CaCdZn₆S₈ [P-42m, No. 111] by PBE -> atomic volume 22.1 Å³ per atom
In2SeS [P-6m2], at 0.5 GPa by PBE0@PBE -> computed lowest direct bandgap 1.745 eV
ordered Hf₀.₇₅Ti₀.₂₅W₂ [R3m, No. 160], uniaxially strained by -0.8% along [0001] by PBE -> average transverse strain 0.242 %
NaCrSe2 [C2/m] by HSE06 (remark: not the ground state) -> magnetic moment per atom 0.00 Bohr magnetons per atom [experiment: NaCrSe2 (R-3m): saturation moment per atom = 0.75 μB (single crystal, in a saturating field, 2 K, SQUID magnetometry)]
Fe₂CoNi [P4/mmm, No. 123], uniaxially strained by +1% along [001] by PET-OMat-S (machine-learned potential) -> atomic volume 11.5 Å³ per atom
AlCu [P4/mmm, No. 123] by vdW-DF-cx -> atomic volume 13.4 Å³ per atom [experiment: AlCu (C2/m): volume = 14.03 Å³/atom (diffraction)]
NiCuAl₂ [P4/mmm, No. 123], (001) plane strained biaxially by +4.5%, remaining dimensions unchanged by PET-OMAD-S (machine-learned potential) -> lowest zone-centre optic mode frequency (negative when imaginary) 123.6 cm^-1
MnFeOS [Pm, No. 6] by PBE -> atomic volume 14.3 Å³ per atom
RuWO₅ [Amm2, No. 38] by PBEsol -> incompressibility 219 GPa
IrAgCu [P3m1, No. 156] by RPBE (remark: doubtful) -> mean Fermi speed 3.859 10⁵ m/s
K₂Al₂SSe₃ [P3m1, No. 156] by HSE06 -> computed lowest direct bandgap 0.658 eV
Zn₅S₃SeTe [Imm2, No. 44] by r2SCAN -> maximum distance from S to its first-shell neighbors 2.365 Å